Crystal, Symmetry, System, Functional, Calculated E_g [eV], lab value
LiK2BiF6, No. 148, -, HISS, 6.8, -
BaSr, No. 227, -, HISS+SOC, 0.0, -
Ca2RhNiZn, No. 44, -, hybrid DFT (HSE06), 0.0, -
CaSn2Te3, No. 71, -, hybrid DFT (HSE06), 0.9, -
InPb, No. 123, -, DFT (PBEsol), 0.0, "InPb (phase not stated): band gap = 0 eV (a metal, no gap)"
Al2TeSe4, No. 87, uniaxial strain ∥ [110]: -1%, DFT (r2SCAN), 1.7, -
rhombohedral LaAlO3, R-3c, -, DD-PBE0, 5.7, "band gap = 5.5 eV (rhombohedral perovskite, single crystal, 300 K, VUV optical absorption)"
Mg4SSe2Te, No. 115, -, hybrid DFT (HSE06), 2.8, -
Li2AgAuSnS4, No. 23, -, hybrid DFT (HSE06), 1.9, -
nitrogen (N), No. 71, pressure: 3 GPa, PBE0, 9.4, "N2 (Pa-3): optical gap = 8.5 eV (film, 6 K, VUV absorption)"
MgTiRhIn, No. 216, -, hybrid DFT (HSE06), 0.8, -
Ti4Rh3Au5, No. 12, -, hybrid DFT (HSE06), 0.0, -